YPb2 (Cmcm): theory against experiment

Volume: experiment: 27.77 Å³/atom (diffraction) | calculated: r2SCAN+SOC 28.39 Å³/atom; DFT-HSE06 28.34 Å³/atom; vdW-DF3-opt2 28.04 Å³/atom; DFT (LDA) 26.17 Å³/atom; BEEF-vdW 29.55 Å³/atom; DFT-PBE 29.05 Å³/atom; DFT-PBEsol 27.46 Å³/atom; MACE-MPA-0 (machine-learned potential) 29.07 Å³/atom; PET-MAD-S 1.6 (machine-learned potential) 28.7 Å³/atom; HSEsol+SOC 27.26 Å³/atom; DFT-r2SCAN 28.52 Å³/atom